Benchmark for K2MnF4 (I4/mmm)

Density. Calculations give 3.07 g/cm³ with r2SCAN+U+rVV10, 3.02 g/cm³ with r2SCAN+U, 3.03 g/cm³ with r2SCAN, 2.909 g/cm³ with PBE, 2.97 g/cm³ with HSE06 and 3.057 g/cm³ with PBEsol. Measurements give 3 g/cm³ (K2NiF4 type, pycnometry).

Lattice constant c. Calculations give 13.11 Å with PBEsol, 13.2 Å with r2SCAN and 13.36 Å with PBE. In the lab it is 13.242 Å (tetragonal, 4.2 K), 13.14 Å and 13.259 Å (K2NiF4 type, tetragonal, single crystal, 300 K, neutron diffraction).

Néel temperature. Calculations give 38 K with r2SCAN+U. In the lab it is 42 K.

Lattice constant a. Calculations give 4.164 Å with r2SCAN, 4.226 Å with PBE and 4.158 Å with PBEsol. Experiment gives 4.174 Å (K2NiF4 type).